Computed values

At the SevenNet-l3i5+D3(BJ) (machine-learned potential) level, ZnMg3S3Se (R3m) (+0.5% biaxial strain in the (11-20) plane) shows a volume of 22 A^3/atom.

According to Stillinger-Weber (force field), Cd3ZnS2Te2 (P3m1) has a volume of 28 A^3/atom.

According to HSE06 hybrid DFT, Na2PtS2 (Immm) has a volume of 20 A^3/atom.

At the GAM level, NiGaAs (P4/nmm) shows a volume of 16 A^3/atom.

At the DFT-LDA level, Ru2CoAl3 (Cmmm) shows a volume of 12 A^3/atom.

According to r2SCAN meta-GGA, LaZnAl (Imm2) (+2% biaxial strain in the (001) plane) has a volume of 24 A^3/atom.

At the GFN1-xTB (tight binding) level, Cu (Fm-3m) (+0.5% biaxial strain in the (110) plane) shows a volume of 14 A^3/atom. Experimentally, unstrained Cu (Fm-3m) has a volume of 11.81 Å³/atom (diffraction).

According to r2SCAN meta-GGA, W2Nb (Cmcm) has a volume of 17 A^3/atom.

At the DFT (PBEsol) level, Nb3Cu2AuZn6 (Cmmm) shows a volume of 14 A^3/atom.

According to PET-MAD-S 1.6+D3(BJ) (machine-learned potential), GaAlN2 (P4/mmm) (+3% uniaxial strain along [100]) has a volume of 9 A^3/atom.

At the r2SCAN meta-GGA level, VMoCu2Al2 (P4mm) shows a volume of 14 A^3/atom.

At the MACE-MPA-0 (machine-learned potential) level, Pb4CdS3Se2 (I4mm) (+1.5% biaxial strain in the (110) plane) shows a volume of 28 A^3/atom.